Simulation summary

[DFT (r2SCAN)] ordered Sn0.875Ge0.125O2 (Immm): bulk modulus = 210 GPa
[DFT (r2SCAN)] Lu2ZrN3 (P-3m1), (10-13) surface: surface energy = 1.8 J/m2
[hybrid DFT (HSE06)] Li2Ti4O9 (P3c1): calculated band gap = 4.6 eV
[r²SCAN+rVV10] Cs(OF2)(PF6) (P21/c): volume = 16 Å³/atom
[hybrid DFT (HSE06)] Au3ScO6 (P-1): calculated least direct gap = 2.57 eV
[DFT-PBEsol] ScTiRu2 (P4/mmm), (112) face: work function = 3.8 eV
[Boltzmann equation in r²SCAN] CaSnN2 (R-3m), temperature: 300: mean lattice thermal conductivity at 300 K by the Boltzmann equation in r2SCAN = 16.43 W/(m K), lattice thermal conductivity in its worst direction at 300 K by the Boltzmann equation in r2SCAN = 12.52 W/(m K), ratio of the best direction's lattice thermal conductivity to the worst's at 300 K by the Boltzmann equation in r2SCAN = 1.47, mean width of the phonons, as a share of their frequency, at 300 K by the Boltzmann equation in r2SCAN = 1.71 %, share of the lattice thermal conductivity that is tunnelling between modes at 300 K by the Boltzmann equation in r2SCAN = 1.25 %
[DFT (r2SCAN)] SrLa4Pb2GeBi (C2/m), (120) face: surface energy = 0.9 J/m2
[r²SCAN+rVV10] Y6OsTe2 (P-62m): density = 6.73 g/cm³, energy above competing phases = -3 meV/atom, cohesive energy = 5.20 eV/atom, states at Fermi level = 0.71 per eV per atom
[DFT (r2SCAN)] CsCl-type LaP: volume = 24 Å³/atom; vs expt.: LaP (Fm-3m): volume 27.18 Å³/atom (diffraction)
[hybrid DFT (HSE06)] BeB2CN4 (I-42m), temperature: 300, grain: 20: lattice thermal conductivity along c at 300 K by the Boltzmann equation in HSE06 = 625.14 W/(m K)
[DFT (r2SCAN)] BaPbMg3F10 (C2/m): calculated band gap = 6.5 eV
[Boltzmann equation in PET-MAD, on a structure that the potential relaxed and DFT didn't] CoGa3O6 (R-3), temperature: 300: mean lattice thermal conductivity at 300 K by the Boltzmann equation in a learned potential = 9.95 W/(m K), lattice thermal conductivity in its best direction at 300 K by the Boltzmann equation in a learned potential = 10.58 W/(m K), lattice thermal conductivity in its worst direction at 300 K by the Boltzmann equation in a learned potential = 8.70 W/(m K), ratio of the best direction's lattice thermal conductivity to the worst's at 300 K by the Boltzmann equation in a learned potential = 1.22, mean lattice thermal conductivity with one isotope of each element at 300 K by the Boltzmann equation in a learned potential = 9.98 W/(m K), mean width of the phonons, as a share of their frequency, at 300 K by the Boltzmann equation in a learned potential = 2.19 %
[r²SCAN+U] Cu4GeO4 (I41/a): net magnetic moment = 0.0 μB/atom
[DFT (r2SCAN)] PtN2 (Pa-3): net magnetic moment = 0.0 μB/atom
[hybrid DFT (HSE06)] Rb2CuPd2S4 (Fmmm): calculated band gap = 1.5 eV
[r²SCAN+rVV10] NiPdS3 (P-1): density = 4.47 g/cm³, cohesive energy = 3.98 eV/atom, states at Fermi level = 0.136 per eV per atom
[r²SCAN+rVV10] Li2BeSnTe4 (Pm): formation energy = -0.5 eV/atom
[DFT (r2SCAN)] MnRuAl3 (P3m1): density = 4.87 g/cm³, energy above competing phases = 184 meV/atom, cohesive energy = 4.47 eV/atom, states at Fermi level = 0.40 per eV per atom
[DFT (r2SCAN)] Li2Mg2SiTe (R-3m): density = 2.74 g/cm³, energy above competing phases = 63 meV/atom, cohesive energy = 2.89 eV/atom
[a fit to the RPA's screening (on r²SCAN's bands)] Li2BeSe2 (Ibam): inverse range of the screening = 1.20 Å⁻¹
[r²SCAN+rVV10] MgAl2SiP4 (Pmc21): density = 2.32 g/cm³, energy above competing phases = 7 meV/atom, cohesive energy = 4.15 eV/atom
[phonons alone in r²SCAN, at 300 K] Nb2SiC (P63/mmc), spin-orbit: if heavy: phonon-limited resistivity at 300 K = 18.67 μΩ cm, mean free path of electrons at 300 K in r2SCAN, with any correction for spin-orbit coupling = 9.1 nm
[r²SCAN+rVV10] CdAs2 (I4122), (211) face: surface energy = 0.7 J/m2
[DFT (r2SCAN)] LuHf3Be4Ge4 (P-6m2): phonon-limited resistivity at 300 K = 16 μΩ cm
[DFT (r2SCAN)] Lu3TaNb2O12 (C2/c): formation energy = -3.5 eV/atom
[r²SCAN+rVV10, from the Fermi surface] ThNi2Sn2 (P4/nmm): mean plasma frequency = 4.22 eV
[DFT (r2SCAN)] WAl2C2O (R3m): ratio of the second-greatest to the greatest of the three principal plasma energies = 1, share of sunlight that a flat surface absorbs = 53 %, transmittance of daylight through a film 200 nm thick = 0.00 %, plasmonic quality −ε1/ε2 at 555 nm = 0.00, reflectance at 555 nm = 34 %, contrast of the reflectance between polarisations at 555 nm = 7 points
[r²SCAN0] Rb4Re2O9 (C2), spin-unpolarized: formation energy = -1.9 eV/atom
[DFT (r2SCAN)] HfAl3 (P4/mmm): formation energy = -0.4 eV/atom; vs expt.: HfAl3 (I4/mmm): formation enthalpy -148 kJ/mol (powder, 300 K, high-temperature direct drop calorimetry)
[r²SCAN+U] CuMnO2 (C2/m): largest atomic moment = 3.38 μB, magnetisation = 0.00 T, lead of parallel spins over the best other order = -26 meV per magnetic atom; vs expt.: ordered moment 3.03 μB (for Mn, 4 K, neutron powder diffraction)
[DFT (r2SCAN)] Co2GaAs (Pmm2): density = 8.04 g/cm³, energy above competing phases = 103 meV/atom, cohesive energy = 3.90 eV/atom, states at Fermi level = 0.32 per eV per atom